Calculated properties

compound  space group  case  measured  functional  remark  result
fcc Ca  Fm-3m  at 8 GPa  -  vdW-DF-cx  doubtful  density of states N(E) averaged over approximately EF ± 0.2 eV 0.720 states/eV per atom
PtSn4  Ccce  -3.6% biaxial strain in the (001) plane, other dimensions held  -  PBE  -  density of states N(E) averaged over approximately EF ± 0.2 eV 0.298 states/eV per atom
W2VGe2Si4  C2/m  -  -  MS2  -  density of states N(E) averaged over approximately EF ± 0.2 eV 0.308 states/eV per atom
NaCl-type InP  -  -  -  r²SCAN  -  density of states N(E) averaged over approximately EF ± 0.2 eV 0.510 states/eV per atom; average vF 6.998 10⁵ m/s
LiVNI  P-6m2  -  -  LDA  doubtful  density of states N(E) averaged over approximately EF ± 0.2 eV 0.753 states/eV per atom
PtTi  P2_13  -  -  r²SCAN  -  density of states N(E) averaged over approximately EF ± 0.2 eV 1.052 states/eV per atom
Re2AlB2  Cmmm  on the lattice of Mn2AlB2  -  r²SCAN  -  density of states N(E) averaged over approximately EF ± 0.2 eV 0.237 states/eV per atom
GaSn3  Fm-3m  -  -  r²SCAN  -  density of states N(E) averaged over approximately EF ± 0.2 eV 0.618 states/eV per atom
alpha-Co  P6_3/mmc  at 6 GPa  Co (P63/mmc) at ambient pressure: ordered moment 1.71 μB (powder, for Co)  WC  -  density of states N(E) averaged over approximately EF ± 0.2 eV 0.847 states/eV per atom; average vF 3.444 10⁵ m/s; spin polarization near EF -58.12 %; largest local spin magnetic moment μ_spin 1.609 Bohr magnetons
HfTiN  Cmmm  -  -  rSCAN  -  density of states N(E) averaged over approximately EF ± 0.2 eV 0.430 states/eV per atom
VSnSSe3  -  2D sheet  -  PBE  -  density of states N(E) averaged over approximately EF ± 0.2 eV 0.460 states/eV per atom; spin polarization near EF 52.56 %; largest local spin magnetic moment μ_spin 0.896 Bohr magnetons
C15 CaAl2  -  +2% biaxial strain in the (001) plane  -  LDA  -  density of states N(E) averaged over approximately EF ± 0.2 eV 0.470 states/eV per atom; strain energy Es 7.147 meV per atom; mean in-plane normal stress in the tension-positive convention 2.685 GPa